First-principles data

According to DFT (PBEsol), HfSnTe4 (space group P-4m2, #115) has a calculated electronic band gap of 0.00 eV.
According to hybrid DFT (HSE06), ScCu<sub>2</sub>GaO<sub>4</sub> (space group P-3m1, trigonal) has a calculated electronic band gap of 2.54 eV.
According to RPBE, Mn<sub>4</sub>Ga<sub>3</sub>Al (space group Pmmm, orthorhombic) has a calculated electronic band gap of 0.00 eV.
At the B3PW91 level, SnGe<sub>3</sub> (space group P-6m2, hexagonal) (-1% biaxial strain in the (0001) plane) (remark: doubtful) shows a calculated electronic band gap of 0.34 eV.
At the PW91 level, In<sub>2</sub>NAs (space group P-4m2, tetragonal) shows a calculated electronic band gap of 0.00 eV.
According to SCAN, TiTaGe2 (space group Pmm2) (+1% biaxial strain in the (100) plane) has a calculated electronic band gap of 0.00 eV.
According to DFT (LDA), W4STe7 (space group Cm) has a calculated electronic band gap of 0.63 eV.
At the DFT (LDA) level, MgAuGa (space group P-62m) (+1% biaxial strain in the (11-20) plane) shows a calculated electronic band gap of 0.00 eV.
At the DFT (PBE) level, TiMoCN (space group P3m1) (-1% uniaxial strain along [1-100]) shows a calculated electronic band gap of 0.00 eV.
According to hybrid DFT (HSE06), In3AlP3As (space group P3m1) (+0.75% uniaxial strain along [0001]) has a calculated electronic band gap of 1.33 eV.
According to GW (G0W0@PBE), W<sub>2</sub>S<sub>3</sub>Te (space group P3m1, trigonal) has a calculated electronic band gap of 0.98 eV.
According to DFT (PBEsol), ZrGeSi2O8 (space group P3) (at 4 GPa) has a calculated electronic band gap of 4.77 eV.
At the optB88-vdW level, Al2AsPO8 (space group P222) (-2.4% biaxial strain in the (100) plane, other dimensions held) shows a calculated electronic band gap of 3.58 eV.
At the HSE06@PBE level, SrPb<sub>2</sub>Zr<sub>3</sub>O<sub>9</sub> (space group Amm2, orthorhombic) (on the lattice of CaPb2Zr3O9) shows a calculated electronic band gap of 4.51 eV.
At the DFT (LDA) level, WC-type vanadium mononitride (+1% uniaxial strain along [1-100]) shows a calculated electronic band gap of 0.00 eV. When unstrained VN (NaCl type, Fm-3m) is measured, the band gap is 0 eV (a metal, no gap).
According to hybrid DFT (HSE06), cubic perovskite PbSnO3 (space group Pm-3m) (started as Pm-3m) has a calculated electronic band gap of 2.24 eV. As measured, PbSnO3 (Fd-3m) has a band gap of 2.8 eV (powder, UV-vis diffuse reflectance).